Computed values

- TeO2 (tellurium dioxide) in C2, #5: r²SCAN (remark: doubtful: it relaxed to a cell whose proportions differ from the given one's by over 8%; without LO-TO splitting) top optical phonon 782 cm-1; vs measured: TeO2 (alpha-TeO2 tetragonal, P41212): highest zone-centre phonon 784 cm⁻¹ (single crystal, polarized Raman)
- Cd4S6SeZn3 in R3m, #160, (0001) biaxial strain, ε = -0.5%: GGA-PBEsol (remark: without LO-TO splitting) top optical phonon 333 cm-1
- B2 NiMn in Pm-3m: HSE (remark: without LO-TO splitting) top optical phonon 256 cm-1
- LiSnAs in R-3m: rVV10 (remark: without LO-TO splitting) top optical phonon 315 cm-1
- In2NP in P3m1, #156: r²SCAN (remark: without LO-TO splitting) top optical phonon 539 cm-1
- Ti2SSeTe2 in Pm: rVV10 (remark: without LO-TO splitting) top optical phonon 321 cm-1
- Se3SiTl2 in P-1, #2, -2.4% biaxial strain parallel to (001), zero out-of-plane strain: SevenNet-0 (machine-learned potential) (remark: without LO-TO splitting) top optical phonon 397 cm-1
- Cu3Ti in Pmmn, #59, uniaxially strained by -1% along [100]: EAM (force field) (remark: without LO-TO splitting) top optical phonon 292 cm-1
- AgCo2MnN in P4/mmm, #123: HSE (remark: without LO-TO splitting) top optical phonon 653 cm-1
- Ir2CuZn in P4mm: HSE (remark: without LO-TO splitting) top optical phonon 222 cm-1
- HfI2Se2 in C2/m, #12: rVV10 (remark: without LO-TO splitting) top optical phonon 288 cm-1
- CaIInO2 in C2/m, #12: r2SCAN+D3(BJ)-ATM (remark: without LO-TO splitting) top optical phonon 561 cm-1
- RhNi2AgAl4 in P4/mmm: SevenNet-0 (machine-learned potential) (remark: without LO-TO splitting) top optical phonon 324 cm-1
- Mg2Se4TeZn3 in R3m, #160, uniaxial strain ∥ [1-100]: -3.6%, transverse dimensions constant: r²SCAN (remark: without LO-TO splitting) top optical phonon 354 cm-1
- MnAl5 in P-62m, +1.5% biaxial strain in the (0001) plane, other dimensions held: PET-OMat-S (machine-learned potential) (remark: without LO-TO splitting) top optical phonon 397 cm-1
- Al5P2Sb3 in Imm2: GGA-PBEsol (remark: without LO-TO splitting) top optical phonon 418 cm-1